Q: What does DFT (PBEsol) give for Pt₃LaB [P6/mmm] ((0001) biaxial strain, ε = -0.8%)?
A: The density of states within about 0.2 eV of the Fermi level is 0.419 states/eV per atom, the energy relative to the unstrained cell is 1.118 meV/atom and the mean in-plane stress, positive in tension is -1.584 GPa.

Q: What does DFT (PBE) give for delta-titanium dihydride [Fm3̄m]?
A: The density of states within about 0.2 eV of the Fermi level is 0.582 states/eV per atom and the mean Fermi velocity is 1.897 10⁵ m/s.

Task: estimate the RPBE result for CsScBr2Cl [P4/mmm] (+1.5% biaxial strain in the (110) plane).
Answer: density of states within about 0.2 eV of the Fermi level 0.809 states/eV per atom, energy relative to the unstrained cell 2.597 meV/atom and mean in-plane stress, positive in tension 0.621 GPa

Q: What does r2SCAN meta-GGA give for MoW₂Nb [Pm] (6 GPa)?
A: The density of states within about 0.2 eV of the Fermi level is 0.387 states/eV per atom and the mean Fermi velocity is 7.977 10⁵ m/s.

Q: What does DFT (PBEsol) give for FePt [Pm3̄m] (remark: not the ground state)?
A: The density of states within about 0.2 eV of the Fermi level is 1.402 states/eV per atom, the mean Fermi velocity is 3.165 10⁵ m/s, the spin polarisation near the Fermi level is -80.99 % and the largest spin moment on one atom is 2.941 μB.
As measured, FePt (chemically ordered) has an ordered moment of 2.8 μB (for Fe, neutron diffraction).

Q: What does r2SCAN meta-GGA give for Ga₂Er [P6/mmm] (remark: doubtful: it relaxed to a cell whose proportions differ from the given one's by over 8%)?
A: The density of states within about 0.2 eV of the Fermi level is 1.740 states/eV per atom, the mean Fermi velocity is 1.536 10⁵ m/s, the spin polarisation near the Fermi level is -79.96 % and the largest spin moment on one atom is 2.574 μB.

Q: What does r²SCAN+rVV10 give for a two-dimensional (2D) nanosheet of NbS₂ (niobium disulphide)?
A: The density of states within about 0.2 eV of the Fermi level is 0.877 states/eV per atom and the mean in-plane Young's modulus of the sheet is 92.46 N/m.

Q: What does DFT (PBEsol) give for NiCoTiSi₆ [P3m1] (remark: doubtful: the average over energy may be far from the value at the Fermi level itself, and can even change the other way)?
A: The density of states within about 0.2 eV of the Fermi level is 0.254 states/eV per atom.

Q: What does LAK give for VCoO₄ [Cmmm]?
A: The density of states within about 0.2 eV of the Fermi level is 0.296 states/eV per atom.

Task: estimate the vdW-DF2 result for FeCl₂ (iron(II) chloride) [R3̄m].
Answer: density of states within about 0.2 eV of the Fermi level 1.109 states/eV per atom, mean Fermi velocity 1.061 10⁵ m/s, spin polarisation near the Fermi level -100 % and largest spin moment on one atom 3.563 μB
Measurements on it find an ordered moment of 4.4 μB (hexagonal, for Fe, neutron diffraction).

Q: What does DFT (PBE) give for Ti₂ZrNbSi₄ [Pmmm] (+0.8% [001] uniaxial strain)?
A: The density of states within about 0.2 eV of the Fermi level is 0.527 states/eV per atom.

Task: estimate the DFT (PBE) result for AlInO₃ [Pm3̄m].
Answer: density of states within about 0.2 eV of the Fermi level 0.270 states/eV per atom, shear modulus (Hill average) 81.55 GPa, Young's modulus (Hill average) 212.4 GPa, elastic constant C11 265.6 GPa, elastic constant C12 136.1 GPa and elastic constant C44 95.12 GPa

Task: estimate the DFT (PBE) result for ordered Ta₀.₅Nb₀.₅Se₄ [P422].
Answer: density of states within about 0.2 eV of the Fermi level 0.259 states/eV per atom

Q: What does r2SCAN meta-GGA give for SnNiAg₂ [F4̄3m] (constrained to the Cu₂NiSn lattice)?
A: The density of states within about 0.2 eV of the Fermi level is 0.306 states/eV per atom, the mean Fermi velocity is 10.61 10⁵ m/s and the largest spin moment on one atom is 0.000 μB.

Task: estimate the r2SCAN meta-GGA result for TaTiO₄ [P4̄m2].
Answer: density of states within about 0.2 eV of the Fermi level 0.379 states/eV per atom, spin polarisation near the Fermi level 79.48 % and largest spin moment on one atom 0.782 μB

Q: What does AM05 give for rock-salt HfC [Fm-3m]?
A: The density of states within about 0.2 eV of the Fermi level is 0.144 states/eV per atom, the shear modulus (Hill average) is 195.3 GPa, the Young's modulus (Hill average) is 468.0 GPa, the elastic constant C11 is 558.6 GPa, the elastic constant C12 is 107.9 GPa and the elastic constant C44 is 177.6 GPa.
In the lab, it shows a shear modulus of 179 GPa (ceramic, 298 K, self-bonded sintered compact), a Young's modulus of 410 GPa (ceramic), a C11 of 500 GPa (B1 NaCl, 298 K), a C12 of 114 GPa (B1 NaCl, 298 K) and a C44 of 180 GPa.

Q: What does DFT (PBE) give for Ga₂AgTi [Fm3̄m] (constrained to the TiAgAl₂ lattice)?
A: The density of states within about 0.2 eV of the Fermi level is 0.924 states/eV per atom, the mean Fermi velocity is 2.852 10⁵ m/s, the Drude plasma energy (mean over directions) is 4.418 eV and the resistivity times mean free path, ρλ (mean over directions) is 9.926 10⁻¹⁶ Ω m².

Q: What does DFT (PBEsol) give for CoFeB₂ [Pmn2₁] ((010) biaxial strain, ε = -0.75%)?
A: The density of states within about 0.2 eV of the Fermi level is 0.615 states/eV per atom, the spin polarisation near the Fermi level is -66.27 %, the largest spin moment on one atom is 1.126 μB, the energy relative to the unstrained cell is 1.164 meV/atom and the mean in-plane stress, positive in tension is -3.373 GPa.

Q: What does r²SCAN+rVV10 give for SnCoH₃ [Cmcm]?
A: The density of states within about 0.2 eV of the Fermi level is 0.372 states/eV per atom.

Q: What does DFT-LDA give for BiVS4 [P-6m2] (-1.2% uniaxial strain along [1-100])?
A: The density of states within about 0.2 eV of the Fermi level is 0.721 states/eV per atom, the spin polarisation near the Fermi level is -28.11 % and the largest spin moment on one atom is 0.755 μB.

Q: What does rev-vdW-DF2 give for CrMoTe₄ [P6̄m2] (sheared by +0.75% between the [112̄0] and [11̄00] axes)?
A: The density of states within about 0.2 eV of the Fermi level is 0.410 states/eV per atom, the spin polarisation near the Fermi level is 67.45 %, the largest spin moment on one atom is 2.308 μB, the energy relative to the unstrained cell is 0.130 meV/atom and the shear stress is 0.233 GPa.

Q: What does AM05 give for AuCr2RuO4 [C2/m] (remark: not the ground state)?
A: The density of states within about 0.2 eV of the Fermi level is 0.785 states/eV per atom, the spin polarisation near the Fermi level is 14.18 % and the largest spin moment on one atom is 2.761 μB.

Task: estimate the PBEsol+U result for CuInO₂ (copper indium oxide) [P3m1] ((0001) biaxial strain, ε = -0.75%).
Answer: density of states within about 0.2 eV of the Fermi level 0.371 states/eV per atom and mean Fermi velocity 1.914 10⁵ m/s

Q: What does DFT-LDA give for RuNiSi4 [R-3m] (at 4 GPa)?
A: The density of states within about 0.2 eV of the Fermi level is 0.340 states/eV per atom.